First-principles data

With PBE0, we obtain for wolframite-type InO4Ta (on the r2SCAN structure) a calculated least direct gap of 6.26 eV.
Calculations on tetragonal BaMn2Sb2 [I4/mmm] with r2SCAN yield a calculated least direct gap of 0.78 eV. When BaMn2Sb2 (I4/mmm) is measured, the band gap is 0.41 eV (tetragonal ThCr2Si2-type, four-probe electrical resistivity).
With optB88-vdW, we obtain for orthorhombic CaCl2 [Pnnm] a calculated least direct gap of 5.41 eV. Experimentally, CaCl2 (Pnnm) has a band gap of 10.5 eV (single crystal, XPS and quantum yield).
With r2SCAN+rVV10, we obtain for orthorhombic CdCsSe3Tb [Cmcm] (remark: 4f levels left out) a calculated least direct gap of 2.64 eV. When it is measured, the band gap is 2.67 eV (single crystal, (010) face).
Calculations on wurtzite CdSe [P6_3mc] (on the r2SCAN+rVV10 structure) with DD-RSH-CAM with spin-orbit coupling yield a calculated least direct gap of 1.97 eV. Measurements on it find a band gap of 1.74 eV (hexagonal).
Calculations on hexagonal AsCs3 [P6_3cm] with HSE06+D3 yield a calculated least direct gap of 0.78 eV.
Calculations on Ba2GdInSe5 [Cmc21] (on the r2SCAN+rVV10 structure) with PBE0 yield a calculated least direct gap of 2.67 eV. Experimentally, Ba2GdInSe5 (Cmc21) has a band gap of 2.24 eV (diffuse reflectance).
With r2SCANh, we obtain for paramelaconite (Cu4O3) a calculated least direct gap of 1.85 eV. When Cu4O3 (paramelaconite, I41/amd) is measured, the smallest direct gap is 1.37 eV (film, 300 K, UV-Vis-NIR transmission and reflectance).
With PBE0, we obtain for cubic CdS4Yb2 [Fd-3m] a calculated least direct gap of 2.81 eV. Measurements on it find a band gap of 2.4 eV (powder, 300 K, optical).
With QSGW with the vertex, we obtain for monoclinic AuI3Rb [C2/m] (on the r2SCAN+rVV10 structure) a calculated least direct gap of 1.26 eV.
Calculations on γ-CsPbI3 [Pnma] with r2SCAN0 yield a calculated least direct gap of 3.16 eV.
With G0W0 from PBE, we obtain for zinc-blende AlAs [F-43m] (on the r2SCAN structure) a calculated least direct gap of 2.91 eV. As measured, it has a smallest direct gap of 3.0 eV (300 K).
With r2SCAN with spin-orbit coupling, we obtain for chalcopyrite AlCuTe2 (on the r2SCAN+rVV10 structure) a calculated least direct gap of 1.57 eV. When AlCuTe2 (I-42d) is measured, the band gap is 2.06 eV.
Calculations on EuMg2Sb2 [P-3m1] (on the r2SCAN+rVV10 structure) with PBE0 yield a calculated least direct gap of 2.43 eV.
With PBE0, we obtain for spinel CdCr2Se4 [Fd-3m] a calculated least direct gap of 2.29 eV. Experimentally, it has a band gap of 1.16 eV (20 K).
Calculations on tetragonal BrFPb [P4/nmm] with r2SCAN+D3 yield a calculated least direct gap of 2.97 eV.
With an optimally tuned hybrid with spin-orbit coupling, we obtain for cubic Br6Cs2Sn (on the r2SCAN+rVV10 structure) a calculated least direct gap of 3.62 eV.
Calculations on defect chalcopyrite Ga2S4Zn with HSEsol yield a calculated least direct gap of 3.53 eV.
Calculations on orthorhombic GaS9SbTb4 [Aea2] (on the r2SCAN structure) with mTASK (remark: 4f levels left out) yield a calculated least direct gap of 3.53 eV. As measured, it has a band gap of 2.44 eV (orthorhombic).
Calculations on ZB AsIn (on the r2SCAN+rVV10 structure) with G0W0 from r2SCAN yield a calculated least direct gap of 0.39 eV. Experiment gives AsIn (F-43m) a band gap of 0.35 eV (298 K).
With QSGW with the vertex, we obtain for Na2Te [Fm-3m] (on the r2SCAN+rVV10 structure) a calculated least direct gap of 4.18 eV.
With revPBE, we obtain for monoclinic Cs2P2Se6Sn [P2_1/c] (remark: it relaxed far from the starting structure) a calculated least direct gap of 1.96 eV. As measured, Cs2P2Se6Sn (P21/c) has a band gap of 2.06 eV (monoclinic).
Calculations on KF [Fm-3m] (on the r2SCAN structure) with r2SCANh yield a calculated least direct gap of 7.90 eV. Experimentally, KF (Fm-3m) has a band gap of 11.0 eV (rock-salt, approximate).
With LC-ωPBE, we obtain for rhombohedral BiS2Tl [R-3m] (on the r2SCAN+rVV10 structure) a calculated least direct gap of 4.72 eV. Experimentally, it has a band gap of 0.4 eV.
Calculations on vacancy-ordered double perovskite Br6Cs2Te [Fm-3m] with SCAN yield a calculated least direct gap of 2.38 eV.
With G0W0 from r2SCAN, we obtain for orthorhombic CdCsTe3Tm [Cmcm] (on the r2SCAN+rVV10 structure) (remark: 4f levels left out) a calculated least direct gap of 2.93 eV. In experiments on it, the band gap is 2.01 eV (orthorhombic).
Calculations on CdI2-type Se2Zr with B3LYP (remark: it relaxed far from the starting structure) yield a calculated least direct gap of 2.26 eV. In the lab, it shows a smallest direct gap of 1.61 eV.
Calculations on cubic double perovskite Ba2O6TaY with RPBE yield a calculated least direct gap of 3.46 eV. As measured, it has a band gap of 4.6 eV (powder, diffuse reflectance).
With revTPSS, we obtain for Cs2CO3 [P21/c] a calculated least direct gap of 3.67 eV.
With r2SCAN+rVV10, we obtain for orthorhombic In2Te3 [Imm2] a calculated least direct gap of 0.61 eV. Experimentally, In2Te3 (F-43m) has a smallest direct gap of 1.14 eV (298 K).
Calculations on monoclinic Bi2Cl8Hg3S2 [C2/m] with r2SCAN+D4 yield a calculated least direct gap of 3.46 eV. In experiments on it, the band gap is 3.26 eV (optical measurement).
Calculations on tetragonal IKO4 [I4_1/a] with HSE06, corrected for spin-orbit coupling yield a calculated least direct gap of 4.61 eV.